Simulation summary

## monoclinic F8Ga2Pd [C2/m, monoclinic], P = 1 GPa
hybrid DFT (HSE06) results
theoretical smallest direct gap: 2.847 eV

## VPd5Te [P4/mmm], -0.75% uniaxial strain along [001]
hybrid DFT (HSE06) results
theoretical band gap: 0.00 eV

## monoclinic C4H4N8O2 [P21/c, monoclinic], P = 3 GPa
rVV10 results
volume: 8.9 Å³ per atom
lab value: C4H4N8O2 (P21/c) at ambient pressure: volume = 10.03 Å³/atom (153 K, diffraction)

## BaPtGe3 [I4mm]
DFT (PBEsol) results
energy of formation: -0.71 eV per atom

## tetragonal BeMgO2 [I-42d, tetragonal]
DFT (r2SCAN) results
theoretical smallest direct gap: 5.555 eV

## monoclinic F2NbO8VZr2 [Cm, monoclinic]
HSE12s results
theoretical band gap: 4.88 eV

## NiPt3O8 [P-3m1], +1.5% biaxial strain in the (0001) plane
hybrid DFT (HSE06) results
theoretical smallest direct gap: 2.050 eV

## hcp magnesium metal
DFT (r2SCAN) results
lowest optical phonon at the zone centre (negative if imaginary): 133.6 cm⁻¹

## CrPt9Ag2 [P4/mmm], no spin
hybrid DFT (HSE06) results
density of states within about 0.4 eV of the Fermi level: 0.765 states/eV per atom

## tetragonal GaMoZr4 [P4/mcc, tetragonal]
hybrid DFT (HSE06) results
bulk modulus: 121 GPa

## monoclinic AlBPSb [Pm, monoclinic]
DFT (PBEsol) results
energy of formation: 0.06 eV per atom

## tetragonal BiGa2Ir4Nb4Sb [I-4, tetragonal]
r²SCANh+SOC results
theoretical smallest direct gap: 1.140 eV

## triclinic C6H10Cl4N4Sn [P-1, triclinic], P = 4 GPa
HSE06+D3 results
theoretical band gap: 2.19 eV

## orthorhombic AlNV3 [Cmcm, orthorhombic]
DFT (LDA) results
remark: doubtful: it includes the strain energy of another functional's geometry
energy of formation: -0.80 eV per atom

## rhombohedral FeLaO6Ti2 [R3, rhombohedral]
PET-OMat-S (machine-learned potential) results
remark: without LO-TO splitting
top optical phonon: 609 cm⁻¹

## trigonal Hg2Pb2SSe3 [P3m1, trigonal]
DFT (PBEsol) results
density: 6.992 g/cm³
mean distance to the nearest neighbour: 2.695 Å
lattice constant a: 4.272 Å
lattice constant c: 16.30 Å
mean distance from the Pb site to its 4 nearest neighbours: 2.940 Å

## LaAuIn5 [P4/mmm]
WC results
density of states within about 0.2 eV of the Fermi level: 0.439 states/eV per atom

## hexagonal xenon [P63/mmc, hexagonal], P = 8 GPa
B3PW91 results
theoretical band gap: 7.84 eV
lab value: Xe (Fm-3m) at ambient pressure: band gap = 9.33 eV (limit of the j=3/2 exciton series)

## orthorhombic O3PbZn2 [Immm, orthorhombic]
SevenNet-l3i5 (machine-learned potential) results
bulk modulus: 120 GPa

## hexagonal vanadium monosulfide [P63mc, hexagonal], ↑↓↑↓ spin order
hybrid DFT (HSE06) results
theoretical band gap: 0.00 eV

## rhombohedral Bi2Cu3KRb2 [R-3m, rhombohedral]
DFT (LDA) results
hole mass (harmonic mean over directions): 0.625 m_e
median energy of the optical transitions: 2.541 eV

## orthorhombic CdCsF5Rb2 [Immm, orthorhombic], biaxially strained by -2.25% in the (100) plane, cell otherwise fixed
HLE17 results
theoretical band gap: 6.36 eV

## trigonal BCNb4Si2 [P312, trigonal]
MACE-MPA-0 (machine-learned potential) results
bulk modulus: 152 GPa

## tetragonal yttrium dicarbide [I4/mmm, tetragonal]
PET-OMat-S (machine-learned potential) results
volume: 14.0 Å³ per atom
lab value: volume = 13.95 Å³/atom (diffraction)

## cubic Co2Ta [Fd-3m, cubic], biaxial ε∥ = +0.75%, (001) plane
DFT (PBEsol) results
density of states within about 0.2 eV of the Fermi level: 1.406 states/eV per atom
spin polarisation near the Fermi level: -17.50 %
largest spin moment on one atom: 0.321 μB
energy relative to the unstrained cell: 1.883 meV/atom
mean in-plane stress, positive in tension: 3.252 GPa

## trigonal Pb2SeTe [P-3m1, trigonal]
r²SCAN50 results
theoretical smallest direct gap: 3.192 eV
lab value: PbSe0.5Te0.5 (alloy, Fm-3m): band gap = 0.3 eV (300 K, optical gap)

## InSe [P41212]
DD-RSH-CAM results
theoretical band gap: 2.51 eV
lab value: InSe (γ): band gap = 1.25 eV (direct, bulk)

## orthorhombic HfTa3V4 [Cmmm, orthorhombic]
PBEsol+DMFT results
largest lasting moment of a d shell in the paramagnet: 0.675 μB
largest instantaneous moment of a d shell: 1.980 μB
mass enhancement of the quasiparticles: 1.447

## tetragonal Ag2O4Sc [I41/a, tetragonal], uniaxially strained by -0.75% along [001]
DFT (LDA) results
remark: doubtful: the average over energy may be far from the value at the Fermi level itself, and can even change the other way
density of states within about 0.4 eV of the Fermi level: 0.509 states/eV per atom

## orthorhombic AuF5Si6 [Cmcm, orthorhombic]
LC-ωPBE results
remark: doubtful
theoretical band gap: 4.84 eV

## trigonal Cd5MgO6 [P31m, trigonal]
optB88-vdW+U results
theoretical band gap: 0.27 eV

## orthorhombic PdSi2Zr2 [Immm, orthorhombic], uniaxially strained by +3% along [010]
DFT (r2SCAN) results
volume: 17.2 Å³ per atom